| Formula | Symmetry | System | Functional | Remark | Average volume per atom [Å3/atom] | measured |
|---|---|---|---|---|---|---|
| Pb$_{4}$Se$_{3}$Te | #160 | - | r2SCAN meta-GGA | - | 39.9 | - |
| WTi$_{2}$S$_{2}$Se$_{4}$ | #156 | - | rev-vdW-DF2 | - | 21.1 | - |
| RuLaBa$_{2}$O$_{6}$ | #148 | - | r2SCAN meta-GGA | - | 15.7 | RuLaBa2O6 (P-1): volume = 15.59 Å³/atom (diffraction) |
| MoMg$_{2}$O$_{5}$ | #63 | under an applied pressure of 10 GPa | DFT (PBEsol) | - | 11.1 | - |
| Bi$_{3}$SbTe$_{3}$ | #11 | - | DFT (PBEsol) | - | 34.9 | - |
| Ga$_{2}$InBP$_{4}$ | #38 | - | r2SCAN meta-GGA | - | 19.3 | - |
| OsMoTa$_{2}$ | #225 | - | DFT (PBEsol) | - | 16.0 | - |
| Cu$_{8}$Pd | #139 | -1.2% axial strain in the [001] direction | MEAM (force field) | - | 11.9 | - |
| Mg$_{2}$SiGeO$_{6}$ | #1 | - | DFT (PBEsol) | doubtful: it relaxed to a cell whose proportions differ from the given one's by over 8% | 10.7 | - |
| AlSc$_{5}$YN$_{7}$ | #160 | - | SevenNet-l3i5 (machine-learned potential) | - | 11.5 | - |
| SnGe$_{2}$SiO$_{8}$ | #65 | +1.6% axial strain in the [010] direction | MACE-MPA-0 (machine-learned potential) | - | 10.1 | - |
| inverse perovskite InTi$_{3}$N | - | -1.6% axial strain in the [001] direction | r2SCAN meta-GGA | - | 14.7 | - |
| NbTaZnCa$_{3}$O$_{9}$ | #156 | - | MACE-MPA-0 (machine-learned potential) | - | 13.2 | - |
| Ni$_{4}$FeMn$_{3}$ | #10 | - | DFT (PBEsol) | - | 11.6 | - |
| NiRb$_{3}$H$_{6}$ | #225 | - | MACE-MPA-0 (machine-learned potential) | - | 16.7 | - |
| Mo$_{6}$Ni$_{5}$Nb | #71 | - | r2SCAN meta-GGA | - | 13.8 | - |